Compound  Symmetry  System  experimental value  Theory  Remark  Cell volume per atom [Å³ per atom]
IrNiPb4  #123  -  -  HSE06  -  23.5
RhPdZnAl  #99  -  -  PBEsol  -  13.5
BeHg3S4  P-43m  -  -  HSE06  -  22.4
Na2PbGeTe2Se2  #42  -  -  PET-MAD-S 1.6 (machine-learned potential)  doubtful: it relaxed to a cell whose proportions differ from the given one's by over 8%  29.0
Ba2CuAu  P63/mmc  +1.5% uniaxial strain along [1-100]  -  CHGNet 0.3.0 (machine-learned potential)  -  38.6
Mn2Fe7  #162  -  -  TM  not the ground state; doubtful: the cells may be in different spin or electronic states, so their differences needn't come from the stated change  10.1
ordered Ga0.4Al0.6N  #139  at 6 GPa  -  LAK  -  8.6
B20 RhSi  -  -  RhSi (P21/c): volume = 13.04 Å³/atom (diffraction)  TM  -  12.8
Ca2ZrMnO6  #225  -  -  PBEsol+U  not the ground state  11.9
BaCa3Se4  P4/mmm  at 4 GPa  -  r2SCAN  -  27.1
Al4N3Sb  #156  at 3 GPa  -  PET-OMAD-S (machine-learned potential)  -  13.5
HfTiSnO6  #149  at 3 GPa  -  r2SCAN  -  11.3
CoAgTe4  P2/m  -  -  BEEF-vdW  -  26.6
In2Si2S3O3  #1  -  -  PBEsol  -  17.1
YZn3N3  #194  -  -  HSE06  -  12.4
K3AgBr2  #139  -  -  HSE06  -  39.5
MnSiAl  P42/mmc  -  -  AM05  -  14.1
MgGeN2  #122  at 9 GPa  -  PBEsol  -  11.2
ordered GaTe0.25Se0.5S0.25  #6  -  -  LDA  -  24.7
Cs2BrIF2  #107  -  -  HSE06  -  34.1
Au3SF2  #71  +0.8% uniaxial strain along [100]  -  HSE06+D3(BJ)  -  16.5
ordered AlAs0.5Sb0.5  #156  -2.4% biaxial strain in the (10-10) plane  -  PBEsol  -  25.2
AgTlTe  #129  -  AgTlTe (Pnma): volume = 27.44 Å³/atom (diffraction)  r2SCAN  -  29.7
orthorhombic PtSi  Pnma  +3% biaxial strain in the (100) plane  unstrained PtSi (Pnma): volume = 14.95 Å³/atom (diffraction)  r2SCAN  -  15.6
Fr2RbBiH5F  #107  -  -  r2SCAN  -  24.2
BaIn2SnO6  #146  -  -  r2SCAN  -  14.1
La6CoO12  R-3  -  -  HSE06  -  15.6
Zn4SSe3  Cm  -  -  MACE-MPA-0 (machine-learned potential)  -  22.9
NaBeN  #194  -  -  MACE-MPA-0 (machine-learned potential)  -  10.6
ordered AlAs0.2Sb0.8  #160  -  -  AM05  -  28.2
K2AuBr3Cl  #38  -  -  HSEsol  -  32.0
GaSnSe3  #162  +1.5% biaxial strain in the (0001) plane  -  rVV10  -  27.6